tetragonal YSc2In2N5 (yttrium scandium indium nitride) (space group I4mm) by DFT-PBEsol => formation energy from the elements -1.1 eV/atom
NbWS3Se (space group P3m1) by DFT (LDA) (remark: doubtful: it includes the strain energy of another functional's geometry) => formation energy from the elements -1.1 eV/atom
monoclinic GeSiN2O (space group P21) by SevenNet-l3i5 (machine-learned potential) => formation energy from the elements -1.1 eV/atom
WC-type niobium(III) nitride by DFT-PBE => formation energy from the elements -1.2 eV/atom; vs measured: NbN (phase not stated): formation enthalpy = -237.7 kJ/mol (298 K)
rhombohedral Pd4Te5Se3 (space group R3) by DFT-PBEsol => formation energy from the elements -0.3 eV/atom
NbMoIr2Si2 (space group Pmc21) by DFT-PBE (remark: doubtful) => formation energy from the elements -0.7 eV/atom
zinc-blende GaP (space group F-43m) by PBE+D4 (remark: doubtful: it includes the strain energy of another functional's geometry) => formation energy from the elements -0.4 eV/atom; vs measured: formation enthalpy = -102.5 kJ/mol (cubic, 298 K)
cubic PbGe (lead germanide) (space group F-43m) by optB88-vdW (remark: doubtful: it includes the strain energy of another functional's geometry) => formation energy from the elements 0.3 eV/atom
WMoTe4 (space group C2/m) by rev-vdW-DF2 => formation energy from the elements -0.2 eV/atom
orthorhombic W3Mo2Si10 (tungsten molybdenum silicide) (space group Fmmm) by DFT-r2SCAN => formation energy from the elements -0.4 eV/atom
monoclinic HfZrVTe6 (hafnium zirconium vanadium telluride) (space group Cm), two-dimensional crystal, number of layers: 1 by PBE+D3(BJ) => formation energy from the elements -0.5 eV/atom
CaCu5-type YNi5 by DFT (LDA) => formation energy from the elements -0.3 eV/atom; vs measured: formation enthalpy = -204.6 kJ/mol (298 K, experimental value quoted from Pasturel et al.)
orthorhombic In3GaAs2Sb2 (space group Pmm2) by DFT-PBEsol => formation energy from the elements -0.1 eV/atom
rhombohedral Sc2O3 (scandium sesquioxide) (space group R-3c) by DFT-PBEsol (remark: doubtful: it includes the strain energy of another functional's geometry) => formation energy from the elements -3.6 eV/atom; vs measured: Sc2O3 (Ia-3): formation enthalpy = -1918.8 kJ/mol (298 K)
Na2CaV4O12 (space group P4/nbm) by DFT (LDA) (remark: doubtful: it includes the strain energy of another functional's geometry) => formation energy from the elements -2.7 eV/atom
trigonal CoNi2Si6 (cobalt nickel silicide) (space group P-3m1) by revPBE (remark: doubtful: it includes the strain energy of another functional's geometry) => formation energy from the elements -0.3 eV/atom
LaNiSi (space group I41md) by DFT-PBE (remark: doubtful: it includes the strain energy of another functional's geometry) => formation energy from the elements -0.7 eV/atom
tetragonal Zn4TeSe2S (space group P-42m) by PBE+D3 (remark: doubtful: it includes the strain energy of another functional's geometry) => formation energy from the elements -0.7 eV/atom
orthorhombic GeSe2 (germanium(IV) selenide) (space group Fdd2) by DFT-PBE => formation energy from the elements -0.3 eV/atom; vs measured: GeSe2 (P21/c): formation enthalpy = -102 kJ/mol (by combustion calorimetry in fluorine)
monoclinic Ga4TeSe2S (space group Cm) by r2SCAN+D3(BJ)-ATM => formation energy from the elements -0.6 eV/atom
La3In4Ge (space group I4/mcm) by DFT-PBEsol => formation energy from the elements -0.6 eV/atom
orthorhombic VOCl (vanadium oxymonochloride) (space group Pmmn) by r2SCAN+D3(BJ) => formation energy from the elements -2.2 eV/atom; vs measured: formation enthalpy = -602.5 kJ/mol, or -2.081 eV/atom (298 K)
trigonal MoSSe (space group P-3m1), two-dimensional crystal, number of layers: 1 by SCAN (remark: doubtful: it includes the strain energy of another functional's geometry) => formation energy from the elements -0.8 eV/atom
orthorhombic ruthenium diboride by MACE-MPA-0 (machine-learned potential) => formation energy from the elements -0.3 eV/atom
HfZrTaNb2N5 (space group Imm2) by DFT-PBE => formation energy from the elements -1.3 eV/atom
rhombohedral ZrNbC2 (zirconium niobium carbide) (space group R-3m) by SevenNet-0 (machine-learned potential) => formation energy from the elements -0.7 eV/atom
CuO (space group P42/mmc) by DFT-PBE => formation energy from the elements -0.6 eV/atom; vs measured: CuO (C2/c): formation enthalpy = -157 kJ/mol (298 K)
trigonal B6P5N (space group P31m) by DFT (LDA) (remark: doubtful: it includes the strain energy of another functional's geometry) => formation energy from the elements -0.5 eV/atom
CaAgAs (space group P-62m) by DFT-PBEsol => formation energy from the elements -0.8 eV/atom
monoclinic Zr3Ti4NbN8 (zirconium titanium niobium nitride) (space group Pm) by DFT-PBE => formation energy from the elements -1.6 eV/atom
tetragonal intermetallic Pd5PtGa2 (space group I4/mmm) by MACE-MPA-0 (machine-learned potential) => formation energy from the elements -0.5 eV/atom
triclinic TiVMo2O8 (titanium vanadium molybdenum oxide) (space group P-1) by RPBE (remark: doubtful: it includes the strain energy of another functional's geometry) => formation energy from the elements -2.0 eV/atom